Computed values

* In3GaAl4SbAs7 (Pm), +3.6% biaxial strain in the (100) plane, other dimensions held: r2SCAN0 theoretical VBM–CBM gap 1.41 eV
* LuPt2Al (Fm-3m), on the lattice of ScPt2Al: DFT (PBEsol) theoretical VBM–CBM gap 0.00 eV
* Ti5CuNi2 (I4/mmm): r2SCAN+rVV10 theoretical VBM–CBM gap 0.00 eV
* Ga8Te3Se5 (P3m1), +1.5% biaxial strain in the (0001) plane: GLLB-SC theoretical VBM–CBM gap 0.68 eV
* MnHgF2 (C2/m), +3% biaxial strain in the (001) plane, other dimensions held: DFT (r2SCAN) theoretical VBM–CBM gap 0.91 eV
* cubic K2TeBr6 (Fm-3m), -3% uniaxial strain along [001]: GW (G0W0@r2SCAN) theoretical VBM–CBM gap 3.36 eV; vs measured: unstrained K2TeBr6 (P21/c): optical gap = 2.17 eV (optical)
* Zr4AlIn (Pmma): hybrid DFT (HSE06) theoretical VBM–CBM gap 0.00 eV
* Mn2FeAs (F-43m), +1% uniaxial strain along [111], other dimensions held: DFT (r2SCAN) (remark: doubtful) theoretical VBM–CBM gap 0.00 eV
* C8H6F3NO (P-1): HSE06+D3(BJ) theoretical VBM–CBM gap 4.74 eV
* Kr (Fm-3m), at 4 GPa: rSCAN theoretical VBM–CBM gap 8.28 eV; vs measured: Kr (solid, Fm-3m) at ambient pressure: band gap = 11.61 eV
* MgCl2, 2D slab, +1% biaxial strain in its plane: hybrid DFT (HSE06) theoretical VBM–CBM gap 7.44 eV
* SrEu4Ag5 (P4/mmm): WC theoretical VBM–CBM gap 0.00 eV
* Co3Al4 (I4/mmm), -0.75% biaxial strain in the (001) plane: hybrid DFT (HSE06) theoretical VBM–CBM gap 0.00 eV
* Cd2HgS3 (Cc): PBEsol+D3 theoretical VBM–CBM gap 0.47 eV
* HfPtSi (P-62m): hybrid DFT (HSE06) theoretical VBM–CBM gap 0.00 eV
* β-CrPO4, spins alternating (010) planes: DFT (PBEsol) theoretical VBM–CBM gap 1.11 eV
* CH8N4O4Se (P-1), on the lattice of CH8N4O4S: r2SCAN+D4 theoretical VBM–CBM gap 4.89 eV
* Mn4CoPtNi4 (P4/m), +1% biaxial strain in the (001) plane: hybrid DFT (HSE06) (remark: not the ground state) theoretical VBM–CBM gap 0.00 eV
* Nb2AgO6 (P-1): DFT (PBEsol) (remark: doubtful: a missing or small moment may come from starting with too little spin, or none) theoretical VBM–CBM gap 0.00 eV
* CaCoNiSi2 (I-4m2): hybrid DFT (HSE06) theoretical VBM–CBM gap 0.00 eV
* Rb2PbBr4 (C2/m): hybrid DFT (HSE06) theoretical VBM–CBM gap 3.77 eV
* ZnTiF6 (P-31c): DFT-LDA theoretical VBM–CBM gap 4.26 eV
* ScSb3Se6 (R-3m), -0.5% biaxial strain in the (0001) plane: EV93 theoretical VBM–CBM gap 0.16 eV
* Ag2MnF6 (C2/m): hybrid DFT (HSE06) theoretical VBM–CBM gap 2.71 eV
* Ba5Sb2OTe (P4/mmm), on the lattice of Ba5Sb2OSe: hybrid DFT (HSE06) theoretical VBM–CBM gap 1.05 eV
* Zr2N2Te (Immm), +3% biaxial strain in the (001) plane: DFT-LDA (remark: doubtful: the gap is so narrow that the bands may be crossed or inverted) theoretical VBM–CBM gap 0.02 eV
* CuZrF6 (P-1): DFT (r2SCAN) theoretical VBM–CBM gap 0.00 eV
* FeGaIn (Pmmm): DFT (PBEsol) theoretical VBM–CBM gap 0.00 eV
* CuAu-ordered Ga2PAs (P-4m2), +2% biaxial strain in the (001) plane: HSE06@PBE theoretical VBM–CBM gap 1.61 eV; vs measured: unstrained GaP0.5As0.5 (alloy, F-43m): band gap = 2.05 eV
* CaNi2Pd2Ga6 (Amm2): r2SCAN-L theoretical VBM–CBM gap 0.00 eV
* Bi2Se3 (P31c): hybrid DFT (HSE06) theoretical VBM–CBM gap 1.31 eV; vs measured: Bi2Se3 (tetradymite type, R-3m): band gap = 0.28 eV
* C24H20Si (P-42_1c), -1% biaxial strain in the (110) plane: r2SCAN50 (remark: doubtful: the cell may not be fully relaxed) theoretical VBM–CBM gap 7.51 eV